Zr5VSb3 (P63/mcm) by DFT (PBE) => formation energy from the elements -0.50 eV per atom
CoAlSb2Se6 (Pmn21, orthorhombic) by r2SCAN+rVV10 => formation energy from the elements -0.47 eV per atom
demicheleite-(Cl) (bismuth sulfide chloride) by r2SCAN+rVV10 => formation energy from the elements -0.83 eV per atom [expt.: formation enthalpy = -208 kJ/mol, or -0.717 eV per atom (give or take 0.023, at 298 K, from decomposition pressures)]
PbF2 (P-62m) by DFT (PBE) => formation energy from the elements -2.32 eV per atom [expt.: PbF2 (phase not stated): formation enthalpy = -677 kJ/mol (298 K)]
Gd-Mg-Tl compound GdMgTl (P-62m, hexagonal) by r2SCAN meta-GGA => formation energy from the elements -0.41 eV per atom
Fr-Cs-Ag-Bi compound Fr4CsAgBi2 (R-3m, rhombohedral) by r2SCAN+rVV10 => formation energy from the elements -0.44 eV per atom
strontium rhenium technetium oxide Sr2ReTcO6 (P21/c, monoclinic) by r2SCAN meta-GGA => formation energy from the elements -2.38 eV per atom
Pb2(BO3)Br (P321, trigonal) by DFT (PBE) => formation energy from the elements -1.64 eV per atom
thallium iridium oxide TlIrO2 (R-3m, rhombohedral) by HSE06+D3 => formation energy from the elements -0.52 eV per atom
Ni2SiP3 (P21, monoclinic) by r2SCAN meta-GGA => formation energy from the elements -0.28 eV per atom
AgScSe2 (R-3m) by r2SCAN meta-GGA => formation energy from the elements -1.22 eV per atom
LiSiO(OH)3 (P1, triclinic) by r2SCAN+rVV10 => formation energy from the elements -1.91 eV per atom